Computed values

1. NiGa2S4 (C2/m), +1.5% uniaxial strain along [010]: LDA maximum local spin moment 0.833 Bohr magnetons
2. GaAl$_{2}$As$_{3}$ (No. 8): r2SCAN atomic volume 22.8 A^3/atom
3. Zn2AsBr (P2), -0.8% biaxial strain in the (001) plane: PBE+D3(BJ) harmonic mean of the directional hole effective masses 0.303 m0, total energy per atom referenced to zero strain 0.762 meV atom⁻¹, mean in-plane stress σ$_{∥}$ (positive = tensile) -0.555 GPa
4. ordered AlP$_{0.6}$As$_{0.4}$ (No. 160): GFN1-xTB (tight binding) softest optical mode frequency at q = 0 (negative if unstable) 41.18 cm^-1
5. Hf$_{4}$AlN$_{3}$ (No. 194): optB88-vdW theoretical bandgap energy 0.00 eV
6. RuCo (Cmmm): PBE magnetic moment per atom 1.21 μB per atom
7. MoReSe$_{3}$S, 2D sheet, uniaxially strained by +2.4% along a shortest lattice vector: PET-MAD-S 1.6 (machine-learned potential) total energy per atom referenced to zero strain -7.922 meV atom⁻¹, 2D uniaxial stress σ (positive in tension) -0.257 N/m
8. Ba$_{2}$CaTi$_{3}$O$_{9}$ (No. 164): r2SCAN+rVV10 harmonic mean of the directional hole effective masses 1.168 m0
9. sarcopside-type Ni$_{3}$P$_{2}$O$_{8}$ (No. 14), at p = 3 GPa: PBEsol (remark: doubtful) harmonic mean of the directional hole effective masses 1.823 m0
10. Hf$_{3}$Ta$_{5}$N$_{8}$ (No. 25): PET-OMat-S (machine-learned potential) ΔH$_{f}$ -1.36 eV per atom
11. HfCrFe2 (P4/mmm): PBE DOS near E$_{F}$ (about ±0.2 eV) 1.129 states/eV per atom, average Fermi velocity 2.041 10⁵ m/s
12. La$_{3}$YO$_{6}$ (No. 8): PET-OMat-S (machine-learned potential) atomic volume 15.9 A^3/atom
13. GePb3C4 (Pmm2): r2SCAN+rVV10 ΔH$_{f}$ 0.98 eV per atom
14. WMo5 (C2/m), +2% biaxial strain in the (100) plane: r2SCAN lattice constant a 9.399 Å, length of lattice vector b 4.558 Å, c 5.576 Å, D$_{calc}$ 11.40 g/cc, nearest-neighbor distance averaged over all atoms 2.692 Å, minimum first-shell coordination distance d$_{min}$ of W 2.699 Å
15. Li$_{6}$NbAsO$_{8}$ (No. 3), under uniaxial strain of +1% in the [010] direction: PBEsol lattice constant a 4.988 Å, length of lattice vector b 5.996 Å, c 5.060 Å, D$_{calc}$ 3.913 g/cc, nearest-neighbor distance averaged over all atoms 1.932 Å, minimum first-shell coordination distance d$_{min}$ of Li 1.977 Å
16. Zr3GeO8 (Pmmm): PET-MAD-S 1.6+D3(BJ) (machine-learned potential) atomic volume 12.0 A^3/atom [experimental value: Zr3GeO8 (I-42m): volume = 10.91 Å³/atom (diffraction)]